Pd2CaSi2 in I4/mmm, #139, (100) face, t_film = 8.3 Å by PBEsol => electron work function 4.18 eV
Pb4Pt in P4/nbm, #125 by PET-OMat-S (machine-learned potential) => atomic volume 28.8 Å3/atom [measured: volume 26.55 Å³/atom (diffraction)]
Sn3SiGe4 in Cm, In substituting for Sn (site 1 of 3), 1 in 12 by vdW-DF-cx (remark: doubtful: it includes the strain energy of another functional's geometry) => energy of substitution 0.35 eV
TiSiO4 in Pmc21 by PBEsol (remark: doubtful) => harmonic average of the effective mass of holes over crystal directions 1.657 m_0